Calculated properties

Co5Ga6 [Immm], (011) face
functional: r²SCAN
specific surface energy: 1.69 J/m²

TiIn2Sn [P2/m]
functional: PET-OMat, harmonic, on a structure that the potential relaxed and DFT didn't
minimum optical mode frequency at Γ from a machine-learning force field (MLFF, imaginary modes negative): -26 1/cm
ω_max(Γ) (MLIP, no LO-TO splitting): 228 1/cm
lowest phonon frequency at cell-doubling wavevectors from a machine-learning potential (negative if imaginary): -40 1/cm
MLIP minimum phonon frequency ω_min (negative if imaginary, otherwise 0): -40 1/cm
highest phonon wavenumber calculated with a machine-learning force field: 255 1/cm

Sr5Ca2Hf7(BO3)14 [R3]
functional: PBE0
calculated band gap E_g: 7.82 eV

Cs4Mn3(AsF6)F9 [P2_1/m]
functional: r2SCAN+U
largest atomic magnetic moment: 4.28 μB
volume magnetization μ_0M: 0.00 T
energy gain of the FM state over the most stable alternative spin configuration: -19 meV per magnetic atom

Ru2OBr2Cl4 [Cm]
functional: r2SCAN+rVV10
ρ: 4.33 g/cm3
decomposition energy ΔE_d (compound minus competing phases): 30 meV per atom
cohesive energy (E_coh): 3.43 eV/atom

KAg(NO3)F [P2_12_12_1], (011) face
functional: r²SCAN
specific surface energy: 0.23 J/m²

BaAcGe3 [I-42d]
functional: HSE
formation energy per atom: -0.68 eV/atom

NbMnGe [P-62m]
functional: GGA-PBEsol
mean atomic volume: 14.3 A^3/atom
lab value: volume 14.94 Å³/atom (diffraction)